First-principles data

BaZnInSn in R3m by GGA-PBEsol (remark: without LO-TO splitting) -> highest-frequency Γ mode without LO–TO splitting 152 cm^-1
hexagonal ordered RbGaSi0.5Ge0.5 in P-6m2 by MACE-MPA-0 (machine-learned potential) (remark: without LO-TO splitting) -> highest-frequency Γ mode without LO–TO splitting 289 cm^-1
monoclinic FeNi2Te4 in C2/m, +3% biaxial strain parallel to (001), zero out-of-plane strain by GGA-PBEsol (remark: without LO-TO splitting) -> highest-frequency Γ mode without LO–TO splitting 192 cm^-1
rhombohedral V4Pt in R-3m by GGA-PBEsol (remark: without LO-TO splitting) -> highest-frequency Γ mode without LO–TO splitting 313 cm^-1
cubic Ir3In in Pm-3m by DFT-LDA (remark: without LO-TO splitting) -> highest-frequency Γ mode without LO–TO splitting 218 cm^-1
tetragonal K2CdSiSe4 in I-42m, at the lattice parameters of Ag2CdSiSe4 by PET-OMAD-S (machine-learned potential) (remark: without LO-TO splitting) -> highest-frequency Γ mode without LO–TO splitting 481 cm^-1
Hg3PtSn8 in Pm-3m by r²SCAN (remark: without LO-TO splitting) -> highest-frequency Γ mode without LO–TO splitting 128 cm^-1
rhombohedral MgLa2ZrO6 in R-3 by HSE (remark: without LO-TO splitting) -> highest-frequency Γ mode without LO–TO splitting 712 cm^-1
tetragonal RuCu3 in I4/mmm by HSE (remark: without LO-TO splitting) -> highest-frequency Γ mode without LO–TO splitting 253 cm^-1
orthorhombic Ir2CuNiAl4 in C222 by PET-OMat-S (machine-learned potential) (remark: without LO-TO splitting) -> highest-frequency Γ mode without LO–TO splitting 495 cm^-1
Co2NbSi2 in I4/mmm, +2.4% biaxial strain in the (100) plane by DFT-LDA (remark: without LO-TO splitting) -> highest-frequency Γ mode without LO–TO splitting 542 cm^-1
orthorhombic aluminum(III) oxide (Al2O3) in Pnma by r²SCAN (remark: without LO-TO splitting) -> highest-frequency Γ mode without LO–TO splitting 952 cm^-1 [experiment: Al2O3 (corundum, R-3c): highest zone-centre phonon = 751 cm⁻¹ (ceramic, Raman backscattering)]
tetragonal Na2AgPO4 in I-42m by GGA-PBEsol (remark: without LO-TO splitting) -> highest-frequency Γ mode without LO–TO splitting 972 cm^-1
monoclinic Si3C2 in Cm by PET-OMAD-S (machine-learned potential) (remark: without LO-TO splitting) -> highest-frequency Γ mode without LO–TO splitting 975 cm^-1
trigonal ordered In0.125Ga0.875Se0.75S0.25 in P3m1, at p = 2 GPa by rVV10 (remark: without LO-TO splitting) -> highest-frequency Γ mode without LO–TO splitting 315 cm^-1
tetragonal V2MoAu in P4/mmm, at the lattice parameters of Ti2MoAu by HSEsol (remark: without LO-TO splitting) -> highest-frequency Γ mode without LO–TO splitting 269 cm^-1
tetragonal B2CTe in I-42d by r²SCAN (remark: without LO-TO splitting) -> highest-frequency Γ mode without LO–TO splitting 860 cm^-1
tetragonal KGaSnS4 in I-4, biaxially strained by +0.75% in the (001) plane by GGA-PBEsol (remark: without LO-TO splitting) -> highest-frequency Γ mode without LO–TO splitting 361 cm^-1
trigonal Ga2Al2N3As in P3m1, at p = 5 GPa by HSE (remark: without LO-TO splitting) -> highest-frequency Γ mode without LO–TO splitting 737 cm^-1
tetragonal Hg3SeTe2 in I-4m2, uniaxial strain ε = -1.5% along [100] by PET-OMAD-S (machine-learned potential) (remark: without LO-TO splitting) -> highest-frequency Γ mode without LO–TO splitting 149 cm^-1
beta-molybdenum digermanide, uniaxial strain ε = -1.2% along [100] by HSE (remark: without LO-TO splitting) -> highest-frequency Γ mode without LO–TO splitting 279 cm^-1
ZrBiSe in Immm by MACE-MPA-0 (machine-learned potential) (remark: without LO-TO splitting) -> highest-frequency Γ mode without LO–TO splitting 202 cm^-1
cubic indium digermanate by r²SCAN (remark: without LO-TO splitting) -> highest-frequency Γ mode without LO–TO splitting 818 cm^-1
tetragonal NaAgC2 in P4/mmm by MACE-MPA-0 (machine-learned potential) (remark: without LO-TO splitting) -> highest-frequency Γ mode without LO–TO splitting 1930 cm^-1 [experiment: highest zone-centre phonon = 1965 cm⁻¹ (powder, Raman)]